{"formula": "Fr4Tl5As", "sg": "#79", "xc": "r2SCAN", "volume per atom [Å3/atom]": 50}
{"formula": "La5RhSi2", "sg": "#62", "xc": "r2SCAN", "volume per atom [Å3/atom]": 29}
{"formula": "MgRu2Ga2", "sg": "#127", "xc": "r2SCAN", "volume per atom [Å3/atom]": 15}
{"formula": "C10H9N3O4", "sg": "#2", "xc": "r2SCAN+rVV10", "volume per atom [Å3/atom]": 9}
{"formula": "BaCa3Mg", "sg": "#221", "xc": "r2SCAN", "volume per atom [Å3/atom]": 42}
{"formula": "MnCuAu2", "sg": "#59", "xc": "r2SCAN", "volume per atom [Å3/atom]": 15}
{"formula": "KLi6UO6", "sg": "R-3m", "xc": "r2SCAN+U", "volume per atom [Å3/atom]": 11}
{"formula": "Cs3Ta2AsS11", "sg": "P21/c", "xc": "r2SCAN+rVV10", "volume per atom [Å3/atom]": 28, "experimental value": "volume = 27.89 Å³/atom (100 K, diffraction)"}